Computed values

Task: estimate the r2SCAN result for platinum(II) fluoride (PtF2) (space group P42/mnm, tetragonal) (remark: doubtful: a missing or small moment may come from starting with too little spin, or none).
Answer: cell volume per atom 14.0 Å^3/atom

Task: estimate the r2SCAN result for ZrFeS2 (space group Pmma) (remark: not the ground state).
Answer: cell volume per atom 16.7 Å^3/atom

Task: estimate the PBEsol result for SrMg5Ge2O (space group Cm).
Answer: cell volume per atom 19.7 Å^3/atom

Q: What does BEEF-vdW give for ordered Hf0.5Zr0.5SSe (space group C2/m, monoclinic)?
A: The cell volume per atom is 26.1 Å^3/atom.

Q: What does HSE06 give for Cd3S2Se (space group R3m, rhombohedral)?
A: The cell volume per atom is 26.6 Å^3/atom.

Task: estimate the PET-OMat-S (machine-learned potential) result for CrAg3Te4 (space group P-43m).
Answer: cell volume per atom 35.1 Å^3/atom

Task: estimate the PET-OMat-S (machine-learned potential) result for TiNb4 (space group I4/m).
Answer: cell volume per atom 18.1 Å^3/atom

Task: estimate the PET-MAD-S 1.6 (machine-learned potential) result for Hg2Be3S4Se (space group I-4m2).
Answer: cell volume per atom 19.0 Å^3/atom

Task: estimate the SevenNet-0 (machine-learned potential) result for Hg3Sn3Se4Te2 (space group C2/m, monoclinic).
Answer: cell volume per atom 27.8 Å^3/atom

Q: What does PET-OMat-S (machine-learned potential) give for Ag3Cu2NiSn2 (space group R3m, rhombohedral) (under an applied pressure of 12 GPa)?
A: The cell volume per atom is 15.2 Å^3/atom.

Task: estimate the SOGGA result for PuPt2 (space group Fd-3m, cubic).
Answer: cell volume per atom 18.0 Å^3/atom
As measured, PuPt2 (Fd-3m) has a volume of 18.53 Å³/atom (diffraction).

Task: estimate the rev-vdW-DF2 result for CaS2C2O6Br6 (space group R-3, rhombohedral).
Answer: cell volume per atom 20.2 Å^3/atom